| Formula | Space group | System | Method | Remark | Result | observed |
|---|---|---|---|---|---|---|
| Fe₂CuSr₂O₅ | Immm | - | PBE+U | - | largest spin moment on one atom 3.650 μB | - |
| PtTaS₄ | P2/m | - | PBE+D3(BJ) | - | volume 19.1 Å³ per atom | - |
| CaZnGeBi2 | P-6m2 | - | r2SCAN+rVV10 | - | volume 30.2 Å³ per atom | - |
| ZrFe₂PbO₆ | R3 | -1% strain applied along the [0001] axis | DFT (PBE) | - | volume 12.2 Å³ per atom | - |
| rock-salt InN | - | - | r2SCAN meta-GGA | - | bulk modulus 186 GPa | bulk modulus 170 GPa |
| CaCO3 | Pnma | - | MACE-MPA-0 (machine-learned potential) | - | formation energy -2.45 eV per atom | formation enthalpy -2.5036 eV/atom (aragonite, 298.15 K) |
| InSc₂YN₄ | Pmm2 | +2% biaxial strain in (001), no Poisson relaxation | DFT (PBEsol) | - | mean electron effective mass 0.26 electron masses | - |
| SnCuO₂ | P4mm | - | vdW-DF | doubtful: it relaxed to a cell whose proportions differ from the given one's by over 8% | volume 17.4 Å³ per atom | - |
| Ba3MnPtO6 | R-3c | - | PBE+U | - | largest spin moment on one atom 4.590 μB | - |
| SbInSe₂Te | R3m | - | optB88-vdW | - | calculated smallest direct gap 0.340 eV | - |
| FeCrCl₄ | Cm | (001) biaxial strain, ε = +1.2% | DFT-LDA | - | net magnetic moment 1.31 μB per atom | - |
| ordered Hf₀.₅Zr₀.₅GeSe₄ | C222 | pressure: 2 GPa | DFT (PBEsol) | - | volume 23.7 Å³ per atom | - |